Within rMS-RPBEl, Ga2Sc3In2P7 (I4mm) (remark: doubtful: it includes the strain energy of another functional's geometry) is found to have a formation energy of -0.55 eV atom⁻¹. Within PET-OMat-S (machine-learned potential), GaNi12Fe2Ge (I4/mmm) is found to have a softest optical mode frequency at q = 0 (negative if unstable) of 121.5 cm-1. V3Co (Pm-3n) (+2% biaxial strain in the (110) plane) was studied in r²SCAN+rVV10, where its atomic volume equals 12.5 A^3/atom. Within GGA-PBEsol, CuRh8 (I4/mmm) is found to have an atomic volume of 13.3 A^3/atom. ordered Mg0.25Cd0.25Zn0.5O (Pm) (+2% biaxial strain in (010), no Poisson relaxation) was studied in HSE06@PBE, where its computed Eg (direct) equals 2.305 eV. Within mTASK, PtHfSr2O6 (Fm-3m) (at 10 GPa) is found to have a median of the optical transition energies of 9.025 eV. CdI2-type titanium ditelluride ([11-20] axis strained uniaxially by -0.5%) was studied in HSE06+D3(BJ), where its atomic volume equals 24.4 A^3/atom. In the lab, unstrained TiTe2 (P-3m1) shows a volume of 26.76 Å³/atom (diffraction). Ca2LuNi7P3 (I-4m2) was studied in GGA-PBEsol, where its K0 equals 136 GPa. CsScTe2O8 (P-3m1) was studied in HSE, where its volumetric mass density equals 3.656 g/cm^3, its average nearest-neighbor distance ⟨dNN⟩ equals 1.955 Å, its a-axis lattice constant equals 5.814 Å, its c-axis lattice parameter equals 8.705 Å and its mean bond length between the Te site and its 4 nearest neighbours equals 1.798 Å. CdPb3Se4 (P4/mmm) ([110] axis strained uniaxially by -4.5%) was studied in GFN1-xTB (tight binding), where its atomic volume equals 24.9 A^3/atom. Ir4Co3 (I4/mmm) was studied in r²SCAN, where its net spin moment equals 0.83 μ_B/atom. InSe2 (P-3m1) was studied in GGA-PBEsol, where its volumetric mass density equals 6.482 g/cm^3, its average nearest-neighbor distance ⟨dNN⟩ equals 2.756 Å, its a-axis lattice constant equals 3.997 Å, its c-axis lattice parameter equals 5.051 Å and its mean bond length between the Se site and its 6 nearest neighbours equals 2.917 Å. TaLaBa2O6 (C2/m) ([100] axis strained uniaxially by +1%) was studied in WC, where its computed Eg (direct) equals 3.599 eV. Within N12, InSnCrCl6 (P3) is found to have an electron effective mass of 2.02 m₀. CdCu4Si2S7 (C2) was studied in HSE, where its mean bond length between the Cd site and its 4 nearest neighbours equals 2.535 Å. In5N2Sb3 (Imm2) ([010] axis strained uniaxially by +1.6%) was studied in MS1, where its near-Fermi-level density of states (DOS, window half-width ≈ 0.2 eV) equals 0.259 states/eV per atom.